When C6H4F4Br2As2 (space group P-1) is calculated with rVV10, the lowest optical phonon at the zone centre (negative if imaginary) is 28.43 cm⁻¹.

We ran DFT-HSE06 on monoclinic Y₂CuAgSe₄ (space group C2/m) (ordered, space group C2/m, 100% unlike pairs) and found that its density is 5.552 g/cm³, its mean distance to the nearest neighbour is 2.612 Å, its lattice constant a is 13.41 Å, its lattice constant b is 8.292 Å, its lattice constant c is 9.858 Å and its β of the conventional cell is 133.4 °.

We ran DFT-r2SCAN on trigonal B₂Al₄As₅P (space group P3m1) and found that its formation energy is -0.27 eV per atom.

We ran rMS-RPBEl on δ-Al3Ni2 (space group P-3m1) (+0.75% shear strain between [1-100] and [0001]) and found that its density of states within about 0.2 eV of the Fermi level is 0.261 states/eV per atom, its energy relative to the unstrained cell is 0.214 meV/atom and its shear stress is 0.675 GPa.

When hexagonal Mo₄NiGaC₂ (space group P6̄m2) is calculated with DFT-r2SCAN (remark: doubtful: two programs disagree under PBEsol), the extinction coefficient at 589 nm is 3.507.

We ran DFT-r2SCAN on orthorhombic Al₄GaNP₄ (space group Imm2) (ε_[001] = +2%, uniaxial) and found that its volume is 18.3 Å³ per atom.

We ran PBEsol+DMFT on MnMo7 (space group P4/mmm) (-0.8% biaxial strain in the (100) plane) and found that its largest lasting moment of a d shell in the paramagnet is 1.371 μB, its largest instantaneous moment of a d shell is 2.420 μB and its mass enhancement of the quasiparticles is 1.708.

We ran WC on Ti2PdCuGa4 (space group Amm2) (remark: doubtful: it includes the strain energy of another functional's geometry) and found that its formation energy is -0.40 eV per atom.

We ran MACE-MPA-0 (machine-learned potential) on rhombohedral InCuSe (space group R3̄m) and found that its lowest optical phonon at the zone centre (negative if imaginary) is -70.89 cm⁻¹.

When orthorhombic WHfS₄ (space group Cmm2) is calculated with vdW-DF3-opt1, the volume is 19.5 Å³ per atom.

We ran r2SCAN+D3(BJ) on alpha-elemental bismuth ([11̄00], [112̄0] shear strain component = +2.25%) (remark: doubtful: the k-mesh, or the interpolation on it, may be too coarse) and found that its density of states within about 0.2 eV of the Fermi level is 0.076 states/eV per atom.

We ran DFT-r2SCAN on rhombohedral CsCuF₆ (space group R3̄) and found that its volume is 16.4 Å³ per atom.

We ran DFT (LDA) on stishovite (silicon(IV) oxide) (space group P4₂/mnm) and found that its computed band gap is 5.69 eV. As measured, SiO2 (P42/mnm) has an optical gap of 8.75 eV (single crystal, 290 K, optical absorption threshold).

We ran MEAM (force field) on VPt3 (space group Pm-3m) (+1% biaxial strain in the (001) plane) and found that its volume is 14.5 Å³ per atom. Measurements on unstrained VPt3 (Pm-3m) find a volume of 14.59 Å³/atom (diffraction).

We ran GW (G0W0 from HSE06) on monoclinic ordered GeSb₂Se₀.₅Te₃.₅ (space group Pm) ([010], [001] shear strain component = +1.12%) (remark: doubtful) and found that its computed band gap is 0.48 eV.

We ran DFT-PBEsol on rhombohedral AgCu₂Sb₄ (space group R3̄m) and found that its lowest optical phonon at the zone centre (negative if imaginary) is 48.01 cm⁻¹.